First-principles data

PBEsol gives V3Ti2HfN6 (No. 12) ([001] axis strained uniaxially by +2%) a volume per atom of 9 Å³/atom.
PBEsol gives Pb2FeLi6 (No. 189) a volume per atom of 19 Å³/atom.
PBEsol gives CoPtSi2 (Pmc21) a lattice constant a of 3.374 angstrom, a unit cell dimension b of 5.906 angstrom, a unit-cell parameter c of 5.275 angstrom, a calculated density of 9.803 g/cm³, an average nearest-neighbor distance of 2.296 angstrom and a shortest bond length from Si to its first coordination sphere of 2.265 angstrom.
r²SCAN predicts that Cr2CdB2O7 (No. 31) has a calculated gap between occupied and unoccupied bands at the sampled k-points (may overestimate the band gap, reported as 0 below 0.1 eV) of 1.26 eV.
MACE-MPA-0 (machine-learned potential) predicts that ordered Ga0.125Al0.875 (No. 65) ([010] axis strained uniaxially by -1%) has a strain energy Es of 0.357 meV/atom and a uniaxial tensile stress (negative in compression) of -0.691 GPa.
PBEsol gives Al6P5N (P31m) (+2.4% biaxial strain in the (0001) plane) a strain energy Es of 13.38 meV/atom and a direction-averaged in-plane stress σip (positive for tension) of 4.750 GPa.
optB88-vdW predicts that AuBiCl4 (C2/m) has a conduction-band effective mass of 0.72 m_e.
PET-OMat-S (machine-learned potential) gives wurtzite-stannite copper zinc silicon sulfide (under biaxial strain of -2.4% in the (001) plane) a volume per atom of 18 Å³/atom. When unstrained Cu2ZnSiS4 (Pmn21) is measured, the volume is 18.26 Å³/atom (296 K, diffraction).